Simulation summary

1. Pb$_2$HgZnTe$_4$ in Pmm2, no. 25: r²SCAN average volume per atom 39.1 Å³ per atom
2. LaRhP in I4$_1$md, no. 109: HSE average volume per atom 20.3 Å³ per atom
3. Mn$_2$CoZn in P4mm, no. 99: HSE average volume per atom 15.5 Å³ per atom
4. wurtzite CdSe in P6$_3$mc, no. 186, biaxially strained by -1% in the (11$\bar{2}$0) plane: GGA-PBEsol average volume per atom 27.9 Å³ per atom; vs experimental value: unstrained CdSe (P63mc): volume 28.05 Å³/atom (diffraction)
5. PbHgTeSe in Cm: GGA-PBEsol average volume per atom 34.7 Å³ per atom
6. chalcostibite CuSbS2 in Pnma, +2.4% uniaxial strain along [100]: GGA-PBEsol average volume per atom 20.3 Å³ per atom; vs experimental value: unstrained CuSbS2 (Pnma): volume 20.70 Å³/atom (diffraction)
7. NbWS$_4$ in P2/m, no. 10: rVV10 average volume per atom 19.4 Å³ per atom
8. Ge$_3$Pb$_5$ in R3m, no. 160: r²SCAN average volume per atom 34.3 Å³ per atom